First-principles data

* ordered W0.25Mo0.75Se2 (No. 187): LDA calculated largest gap near E_F 0.812 eV, calculated ε(lowest unoccupied) − ε(highest occupied) 0.812 eV
* Be2KBO3F2 (No. 155), neutral missing F atom (V_{F}), 36-atom cell: HSE06@PBE calculated largest gap near E_F 5.716 eV, calculated ε(lowest unoccupied) − ε(highest occupied) 1.387 eV, net spin magnetic moment per cell 1 Bohr magnetons, maximum site-projected spin moment 0.067 Bohr magnetons; vs measured: undoped Be2KBO3F2 (R32): optical gap 8.45 eV (UV absorption edge)
* zinc oxide (ZnO), neutral Cu at an interstitial site (Cu_{i}), 36-atom cell: PBEsol calculated largest gap near E_F 0.661 eV, calculated ε(lowest unoccupied) − ε(highest occupied) 0.000 eV; vs measured: undoped ZnO (P63mc): band gap 3.2 eV (300 K)
* ordered Mg0.2Zn0.8O (No. 160), neutral missing O atom (V_{O}) (site 4 of 5), 30-atom cell: HSE06@PBE calculated largest gap near E_F 1.435 eV, calculated ε(lowest unoccupied) − ε(highest occupied) 1.435 eV; vs measured: Mg0.2Zn0.8O (alloy, wurtzite, P63mc): optical gap 3.75 eV (film, 300 K, nominal composition, Mg fraction 0.1725 by EDX, Tauc plot of absorption)
* Na3As-type Na3P, substitutional Sb on the P site (Sb_{P}), 1 in 6: PBE calculated largest gap near E_F 0.371 eV, calculated ε(lowest unoccupied) − ε(highest occupied) 0.371 eV
* Cd6SSe5 (No. 8), substitutional Te on the Se site (Te_{Se}) (site 4 of 5), 1 in 15: HSE06 calculated largest gap near E_F 1.561 eV, calculated ε(lowest unoccupied) − ε(highest occupied) 1.561 eV
* hafnium tin oxide (HfSn3O8) (No. 47): HSE06@PBE calculated largest gap near E_F 3.432 eV, calculated ε(lowest unoccupied) − ε(highest occupied) 3.432 eV
* wolframite WNiO4, neutral missing Ni atom (V_{Ni}), 24-atom cell: PBEsol (remark: not the ground state; doubtful) calculated largest gap near E_F 0.811 eV; vs measured: WNiO4 (P2/c): optical gap 3.0 eV (from a Tauc plot that assumes an indirect gap, at room temperature, by optical absorption, on a platelet of compacted powder)
* hafnium tin sulfide (HfSnS4) (No. 164), neutral Li at an interstitial site (Li_{i}), 24-atom cell: PBE+D3(BJ) calculated largest gap near E_F 0.890 eV, calculated ε(lowest unoccupied) − ε(highest occupied) 0.000 eV
* ordered W0.25Mo0.75O3 (No. 6), substitutional N on the O site (N_{O}) (site 10 of 12), 8.33% N: rVV10 calculated largest gap near E_F 0.286 eV, calculated ε(lowest unoccupied) − ε(highest occupied) 0.000 eV
* tetragonal SnF2, substitutional In on the Sn site (In_{Sn}), 25% In: WC calculated largest gap near E_F 1.530 eV, calculated ε(lowest unoccupied) − ε(highest occupied) 0.301 eV
* Sb2Se3 (Pnma): HSEsol (remark: doubtful) calculated largest gap near E_F 1.269 eV, calculated ε(lowest unoccupied) − ε(highest occupied) 1.269 eV; vs measured: band gap 1.2 eV (orthorhombic, 0 K, approximate)
* SiO2 (No. 46), substitutional N on the O site (N_{O}) (site 3 of 3), 4.17% N: PBEsol calculated largest gap near E_F 4.100 eV, calculated ε(lowest unoccupied) − ε(highest occupied) 0.725 eV; vs measured: undoped SiO2 (phase not stated): band gap 9.0 eV (300 K)
* tin sulfide (SnS2) (No. 227), neutral Cu at an interstitial site (Cu_{i}), 24-atom cell: PBEsol calculated largest gap near E_F 0.621 eV, calculated ε(lowest unoccupied) − ε(highest occupied) 0.000 eV; vs measured: SnS2 (P-3m1): band gap 2.2 eV (n-type)
* MgZn3O4 (Pm-3m), neutral O vacancy (next to 2 Mg and 4 Zn), 32-atom cell: HSE06@PBE calculated largest gap near E_F 2.445 eV, calculated ε(lowest unoccupied) − ε(highest occupied) 2.445 eV; vs measured: MgZn3O4 (alloy, P63mc): band gap 3.83 eV (film, optical absorption)
* CuLaOS (No. 129), substitutional Br on the S site (Br_{S}), 1 in 8: WC calculated largest gap near E_F 1.391 eV, calculated ε(lowest unoccupied) − ε(highest occupied) 0.000 eV; vs measured: undoped CuLaOS (P4/nmm): band gap 3.1 eV (298 K)
* titanium oxide (TiO2) (No. 62): RPBE calculated largest gap near E_F 3.142 eV, calculated ε(lowest unoccupied) − ε(highest occupied) 3.142 eV; vs measured: TiO2 (TiO2(B)): band gap 3.0 eV (n-type)
* InGa5As6 (Cm): r2SCAN calculated largest gap near E_F 0.588 eV, calculated ε(lowest unoccupied) − ε(highest occupied) 0.588 eV
* Cd2ZnS3 (Imm2), neutral Cd vacancy, 30-atom cell: r2SCAN (remark: doubtful: the moment doesn't fit the electron count, so bands are partly filled on this k-mesh) calculated largest gap near E_F 1.769 eV, calculated ε(lowest unoccupied) − ε(highest occupied) 0.000 eV
* gallium aluminum nitride (GaAl5N6) (No. 156): PBE+D4 calculated largest gap near E_F 2.875 eV, calculated ε(lowest unoccupied) − ε(highest occupied) 2.875 eV
* gallium aluminum arsenide (Ga5AlAs6) (No. 156), substitutional Zn on the Ga site (Zn_{Ga}) (site 2 of 5), 1 in 15: AM05 calculated largest gap near E_F 0.499 eV, calculated ε(lowest unoccupied) − ε(highest occupied) 0.000 eV
* ordered Cd0.5Zn0.5O (No. 156): r2SCAN+D3(BJ) calculated largest gap near E_F 0.205 eV, calculated ε(lowest unoccupied) − ε(highest occupied) 0.205 eV
* magnesium titanium oxide (MgTiO3) (No. 12), neutral missing O atom (V_{O}) (4-fold site), 30-atom cell: HSE06 calculated largest gap near E_F 3.023 eV, calculated ε(lowest unoccupied) − ε(highest occupied) 1.618 eV; vs measured: undoped MgTiO3 (R-3): band gap 3.7 eV (298 K)
* rutile HfO2 (No. 136): LAK calculated largest gap near E_F 4.653 eV, calculated ε(lowest unoccupied) − ε(highest occupied) 4.653 eV; vs measured: HfO2 (phase not stated): band gap 5.8 eV